First-principles data

L10 FePt (P4/mmm)
functional: DFT-r2SCAN
formation energy: -0.34 eV atom⁻¹
experiment: formation enthalpy = -45.9 kJ/mol (give or take 0.02)

W₂As₃ (C2/m)
functional: DFT-r2SCAN
formation energy: -0.04 eV atom⁻¹

Na₈Al₆Si₆O₂₄S (P23)
functional: DFT-r2SCAN
formation energy: -2.86 eV atom⁻¹

Co₁₅IrPt₅₆ (Cm)
functional: DFT-r2SCAN
formation energy: -0.10 eV atom⁻¹

Sr₃AlSb₂P (Cmce)
functional: r2SCAN+rVV10
formation energy: -1.14 eV atom⁻¹

HfOsIrIn (F-43m)
functional: DFT-r2SCAN
formation energy: -0.53 eV atom⁻¹

Mg₂PtCu₃ (R3̄m)
functional: DFT-r2SCAN
formation energy: -0.38 eV atom⁻¹

tetragonal Na₃PO₄
functional: DFT-r2SCAN
formation energy: -2.37 eV atom⁻¹
experiment: formation enthalpy = -1917 kJ/mol (tetragonal, 298 K)

InNbMoO₇ (P3̄)
functional: r2SCAN+rVV10
formation energy: -2.29 eV atom⁻¹

Gd₃Mg₂AlSi₂O₁₂ (I4₁/acd)
functional: DFT-r2SCAN
formation energy: -3.41 eV atom⁻¹

AsSeS (C2)
functional: r2SCAN+D4
formation energy: -0.12 eV atom⁻¹

LiTmZrSe4 (P4122)
functional: r2SCAN+rVV10
formation energy: -1.78 eV atom⁻¹

CuMg₈Ni₁₅O₂₄ (Cm)
functional: r2SCAN+U
formation energy: -1.82 eV atom⁻¹

MgTiPt₂ (Fm3̄m)
functional: DFT-PBEsol
formation energy: -0.83 eV atom⁻¹

Sc₆Hf₄C₈Te (P2/m)
functional: DFT-r2SCAN
formation energy: -0.89 eV atom⁻¹

Ba₃PtO₄ (Pmm2)
functional: DFT-r2SCAN
formation energy: -2.33 eV atom⁻¹

TiV₂Tc₂Co (P4₂/mmc)
functional: DFT-r2SCAN
formation energy: -0.21 eV atom⁻¹

Sc₂RuSi₂ (P4/mbm)
functional: DFT-PBEsol
formation energy: -0.92 eV atom⁻¹

NaB₆ (Cmmm)
functional: DFT-r2SCAN
formation energy: -0.04 eV atom⁻¹

CrPt₄Ga₂ (Pnma)
functional: DFT-r2SCAN
formation energy: -0.54 eV atom⁻¹

Bi₂Sc₂Hf₂N₃ (P3̄m1)
functional: DFT-r2SCAN
formation energy: -1.42 eV atom⁻¹

LaTiGe₃ (P6₃/mmc)
functional: DFT-r2SCAN
formation energy: -0.78 eV atom⁻¹

LiSc2Ti2N5 (P-1)
functional: DFT-HSE06
formation energy: -1.72 eV atom⁻¹

Gd7AlNbV7O32 (Cm)
functional: DFT-HSE06
formation energy: -3.02 eV atom⁻¹